Simulation summary

[HSE06 hybrid DFT] Sr3SiO (space group Imma, no. 74): calculated smallest direct gap = 0.61 eV [expt.: Sr3SiO (Pnma): optical gap 0.84 eV (from a Tauc plot for a direct gap, at room temperature, by diffuse reflectance, on a pressed powder)]
[HSE06 hybrid DFT] 1T-HfS2: calculated smallest direct gap = 2.81 eV
[HSE06 hybrid DFT] Pb3BaS4 (space group R-3m, no. 166): calculated smallest direct gap = 1.53 eV, calculated E_g (with SOC) = 1.06 eV
[HSE06 hybrid DFT] In2Mg3O6 (space group C2/m, no. 12): calculated smallest direct gap = 4.29 eV, calculated density = 5.32 g/cm^3, decomposition energy ΔE_d (compound minus competing phases) = 91 meV atom⁻¹
[HSE06 hybrid DFT] ordered ZnI1.5Cl0.5 (space group P2221, no. 17): calculated smallest direct gap = 4.23 eV
[r2SCAN+rVV10] SnBa3S (space group Pnma, no. 62): calculated smallest direct gap = 0.97 eV
[HSE06 hybrid DFT] MgRa2F6 (space group P-3m1, no. 164): calculated smallest direct gap = 8.97 eV
[HSE06 hybrid DFT] AlNa2RbH6 (space group R3m, no. 160): calculated smallest direct gap = 3.73 eV
[HSE06 hybrid DFT] BeBrCl (space group Pmm2, no. 25): calculated smallest direct gap = 5.39 eV
[HSE06 hybrid DFT] Li2BiO3H (space group Pm, no. 6): calculated smallest direct gap = 2.23 eV
[HSE06 hybrid DFT] Hg3Sb2F12 (space group P-1): calculated smallest direct gap = 3.02 eV
[HSE06 hybrid DFT] Hg3Cl2 (space group I4/mmm): calculated smallest direct gap = 2.44 eV
[r2SCAN meta-GGA] BeNa2Cl4 (space group Pmn21, no. 31): calculated smallest direct gap = 6.02 eV
[HSE06+D3] hexagonal In2ZnS4 (space group P63mc, no. 186): calculated smallest direct gap = 1.23 eV, calculated density = 4.54 g/cm^3, decomposition energy ΔE_d (compound minus competing phases) = 86 meV atom⁻¹ [expt.: band gap 2.5 eV (hexagonal, powder, 300 K, UV-Vis diffuse reflectance); In2ZnS4 ((III)a layered polytype, R3m): density 4.42 g/cm³]
[HSE06 hybrid DFT] TlLiHPO3 (space group C2, no. 5): calculated smallest direct gap = 5.28 eV
[HSE06 hybrid DFT] NaLi4InO4 (space group Pmmn): calculated smallest direct gap = 3.81 eV
[HSE06 hybrid DFT] BeUO4 (space group Cmcm): calculated smallest direct gap = 3.74 eV
[HSE06 hybrid DFT] Li3RhH4 (space group Cmcm): calculated smallest direct gap = 1.15 eV
[HSE06 hybrid DFT] Ag3AsI6 (space group C2/m, no. 12): calculated smallest direct gap = 1.94 eV
[HSE06 hybrid DFT] Cu2P2SeS (space group Cc, no. 9): calculated smallest direct gap = 1.57 eV
[r2SCAN+U] Sr2CoSbO6 (space group I4/mmm): calculated smallest direct gap = 1.69 eV
[HSE06 hybrid DFT] AuKCl3 (space group I4/m, no. 87): calculated smallest direct gap = 0.77 eV
[HSE06 hybrid DFT] SrHgCl4 (space group I41/a): calculated smallest direct gap = 4.16 eV
[HSE06 hybrid DFT] Ag3TeBr (space group R3, no. 146): calculated smallest direct gap = 1.72 eV